Calculated properties

Compound & Symmetry & System & Method & Remark & Result & expt. \\
\hline
monoclinic Ru3 Zn1 & P2_1/m & - & DFT-r2SCAN & - & formation enthalpy 0.07 eV atom⁻¹ & - \\
rhombohedral B2 O12 Te3 & R-3m & - & DFT-HSE06 & - & formation enthalpy -1.18 eV atom⁻¹ & - \\
RbHgF3 & P63cm & - & HSE06 (on a learned potential's structures, which DFT didn't relax again where its forces were small, with any size correction from that potential's own relaxations, and in HSE06's lattice) & here with no correction for the supercell's size & HSE06 migration energy for three-dimensional vacancy-mediated F diffusion 1.13 eV & - \\
monoclinic F1 Fe1 O1 & P2/m & - & r2SCAN+U & - & formation enthalpy -2.10 eV atom⁻¹ & - \\
tetragonal Ag32 Au1 F40 Li7 & P4 & - & DFT-r2SCAN & - & mass density 7.06 g/cm3; formation energy ΔEcp relative to the most competing phases 37 meV per atom; atomisation energy per atom 3.24 eV atom⁻¹ & - \\
orthorhombic Cs2 O3 Pb1 & Cmcm & - & DFT-HSE06 & - & formation enthalpy -1.14 eV atom⁻¹ & - \\
trigonal Cd1 Ga1 N1 O1 & P-3m1 & - & DFT-r2SCAN & - & mean atomic volume 13.4 A^3/atom & - \\
RbAsN2 & Cmce & - & DFT-r2SCAN & - & magnetization M 0.00 μB/atom & - \\
rhombohedral Lu2 Te3 & R-3m & - & r2SCANh & - & mean atomic volume 34.2 A^3/atom & - \\
orthorhombic Ca4 S3 Se2 Sn1 & Cmcm & - & DFT-r2SCAN & - & ε_elec from r2SCAN 9.19 & - \\
(21-30) hexagonal Hf3 N1 Si3 Ta2 surface & P6_3/mcm & - & DFT-r2SCAN & - & work function Φ 4.54 eV & - \\
CsY2Zr3N6 & P-3m1 & - & r2SCAN+rVV10 & - & mean atomic volume 14.5 A^3/atom & - \\
tetragonal Al2 P4 Si1 Zn1 & I-42m & - & DFT-r2SCAN & - & mass density 2.86 g/cm3; formation energy ΔEcp relative to the most competing phases 5 meV per atom; atomisation energy per atom 3.93 eV atom⁻¹ & - \\
Co3Si & Cmmm & (010) surface, slab: large & RPBE & relaxed again to a c axis 14% longer than its try's & RPBE-calculated nitrogen adsorption energy ΔE_N* -0.78 eV; RPBE-calculated oxygen adsorption energy ΔE_O* 0.08 eV; nitrogen adsorption energy minus oxygen adsorption energy calculated with the RPBE functional -0.87 eV & - \\
Na3Pr2YO6 & C2/m & - & DFT-HSE06 & 4f levels left out & computed band-gap energy 5.61 eV & - \\
MnFe2Ni & P4/mmm & (100) surface & DFT-r2SCAN & - & specific surface energy 2.21 J/m^2 & - \\
TaReIr2 & Pmm2 & - & DFT-r2SCAN & - & mass density 20.79 g/cm3; formation energy ΔEcp relative to the most competing phases 130 meV per atom; atomisation energy per atom 7.91 eV atom⁻¹; DOS(EF) 0.56 per eV per atom & - \\
tetragonal Ba2 Ca1 In3 O2 Sc4 & I4/mmm & - & DFT-r2SCAN & - & rigidity modulus 27 GPa; modulus of elasticity 66 GPa & - \\
triclinic Bi4 O7 & P-1 & - & r2SCAN+D4 & - & bulk elastic modulus 87 GPa & bulk modulus 101 GPa (synchrotron powder XRD in a diamond anvil cell) \\
triclinic Mo2 Ni6 O17 Sb2 & P-1 & - & r2SCAN+U+rVV10 & - & largest site-resolved magnetic moment 1.70 μ_B; net magnetization 0.00 T; lowest energy among non-FM spin configurations, referenced to FM -23 meV per magnetic atom & - \\
Be2Ga5P5Se2 & Pmn21 & - & DFT-HSE06 & - & mean atomic volume 19.5 A^3/atom & - \\
orthorhombic Ge1 N2 Sc1 Te1 Zr5 & Pmmn & - & PBEsol, with faces that a learned potential relaxed and DFT didn't & - & formation energy of a 5 nm nanoparticle from MLIP-relaxed slabs (no DFT relaxation) -1.047 eV atom⁻¹ & - \\
tetragonal Ca1 Hf1 O8 Pa2 & P-42m & - & DFT-r2SCAN & - & mass density 8.90 g/cm3; formation energy ΔEcp relative to the most competing phases 45 meV per atom; atomisation energy per atom 7.46 eV atom⁻¹ & - \\
K2BiSbTe4 & R-3m & - & r2SCAN+rVV10 & - & mass density 5.34 g/cm3; formation energy ΔEcp relative to the most competing phases 1 meV per atom; atomisation energy per atom 2.82 eV atom⁻¹ & - \\